| compound | space group | system | method | remark | result | observed |
|---|---|---|---|---|---|---|
| ordered PbSe0.25S0.75 | Pm-3m | - | DFT (PBEsol) | - | G_VRH 31.38 GPa; Young's modulus (Voigt–Reuss–Hill average) 79.74 GPa; max. Γ phonon freq. (computed cell) 112.0 cm⁻¹; mixing energy relative to PbSe and PbS in the Fm-3m structure 10.27 meV/atom; Poisson's ratio ν_H in the Hill approximation 0.271; v_L (polycrystal) 3.560 km s⁻¹ | - |
| ZnO | F-43m | +2.4% biaxial strain in the (001) plane | DFT (PBEsol) | without LO-TO splitting | maximum zone-center phonon frequency (no LO-TO splitting) 386 cm⁻¹ | ZnO (P63mc): highest zone-centre phonon 552 cm⁻¹ (the silent B1 mode, at 10 K, by inelastic neutron scattering, on a single crystal) |